[SevenNet-0 (machine-learned potential)] ScRu2GeSi (I4mm): bulk modulus K = 151 GPa
[MS2] alpha-germanium telluride (R3m), +1.5% shear strain between [1-100] and [11-20]: calculated lowest direct band-gap energy E_dir = 0.730 eV
[LDA] C12H12Br2Cl2AgN2 (P-1): electronic DOS in a window of about ±0.4 eV centered on the Fermi energy = 0.091 states/eV per atom
[r2SCAN] MnFePdNi (P2/m) (remark: not the ground state): electronic DOS in a window of about ±0.2 eV centered on the Fermi energy = 0.607 states/eV per atom, mean Fermi velocity ⟨vF⟩ = 3.775 10⁵ m/s, spin polarization ratio near the Fermi energy = -57.64 %, arithmetic mean of the Voigt and Reuss shear moduli = 62.08 GPa, Young's modulus (Voigt–Reuss–Hill average) = 164.2 GPa, max. atomic spin moment ms = 3.989 Bohr magnetons
[Stillinger-Weber (force field)] ordered Zn0.6Hg0.4S0.8Te0.2 (Imm2), +1.6% biaxial strain in the (001) plane: strain-induced change in total energy = 3.568 meV per atom, direction-averaged in-plane stress σip (positive for tension) = 1.518 GPa
[rSCAN] BAl5N5Sb (P3m1) (remark: doubtful: it includes the strain energy of another functional's geometry): formation energy per atom = -1.07 eV/atom
[TASK] Hf3RuCo2 (P-3m1): electronic DOS in a window of about ±0.4 eV centered on the Fermi energy = 0.359 states/eV per atom, spin polarization ratio near the Fermi energy = 57.10 %, max. atomic spin moment ms = 1.478 Bohr magnetons
[r2SCAN] lithium tantalate (Fd-3m): average volume per atom = 13.8 Å^3/atom; vs measured: LiTaO3 (R3c): volume = 10.56 Å³/atom (diffraction)
[HSE06] BaSrCrNbO6 (F-43m), spins alternating (111) planes: max. atomic spin moment ms = 2.807 Bohr magnetons
[PBEsol] Ni6BBi2 (Fm-3m): bulk modulus K = 157 GPa
[HSE06] Mn2Fe3Pt2Pd (Pmm2) (remark: not the ground state): net spin moment = 2.45 Bohr magnetons per atom
[PBEsol] Na2ScTiO4 (P2/m): electronic DOS in a window of about ±0.2 eV centered on the Fermi energy = 0.371 states/eV per atom, spin polarization ratio near the Fermi energy = 65.22 %, max. atomic spin moment ms = 0.690 Bohr magnetons
[LDA+SOC] LaIrCoO6 (P312), at 8 GPa: electronic DOS in a window of about ±0.2 eV centered on the Fermi energy = 0.742 states/eV per atom, max. atomic spin moment ms = 0.179 Bohr magnetons, largest magnitude of the atomic orbital moment μL = 0.045 Bohr magnetons
[PET-OMat-S (machine-learned potential)] Ir4Pt3 (Imm2) (remark: without LO-TO splitting): highest phonon wavenumber at q = 0 (without LO–TO splitting) = 177 1/cm
[DD-r2SCANH] carbon dioxide-III, +1.2% uniaxial strain along [100]: calculated lowest direct band-gap energy E_dir = 12.35 eV
[r2SCAN+SOC] Hf3Ta3In2 (I4mm): formation energy per atom = -0.12 eV/atom
[r2SCAN] platinum difluoride (P4_2/mnm) (remark: doubtful: a missing or small moment may come from starting with too little spin, or none): average volume per atom = 14.0 Å^3/atom
[rVV10] AlNi5 (Cmmm): electronic DOS in a window of about ±0.2 eV centered on the Fermi energy = 1.122 states/eV per atom, spin polarization ratio near the Fermi energy = -46.27 %, max. atomic spin moment ms = 0.323 Bohr magnetons
[r2SCAN+SOC] RbAu2PSe4 (I222): formation energy per atom = -0.43 eV/atom
[PBEsol] LaZr2Sn (Cmcm): electronic DOS in a window of about ±0.2 eV centered on the Fermi energy = 1.200 states/eV per atom, arithmetic mean of the Voigt and Reuss shear moduli = 22.69 GPa, Young's modulus (Voigt–Reuss–Hill average) = 61.01 GPa, ν_VRH = 0.345, vL (polycrystal) = 3.736 km/s, polycrystalline shear wave velocity = 1.818 km/s
[PET-OMat-S (machine-learned potential)] TaCo6Ti5 (Cmmm): arithmetic mean of the Voigt and Reuss shear moduli = 60.27 GPa, Young's modulus (Voigt–Reuss–Hill average) = 160.7 GPa, ν_VRH = 0.333, vL (polycrystal) = 5.518 km/s, polycrystalline shear wave velocity = 2.759 km/s, Debye temperature (elastic) = 386.8 K
[r2SCAN+rVV10] C4H5AsO4S (P-1): calculated lowest direct band-gap energy E_dir = 2.978 eV
[PBEsol] YCuPb (P6_3/mmc): electronic DOS in a window of about ±0.2 eV centered on the Fermi energy = 0.353 states/eV per atom
[GLLB-SC] double perovskite BYNO, +0.5% uniaxial strain along [111] (remark: doubtful): conduction-band effective mass = 0.83 m_e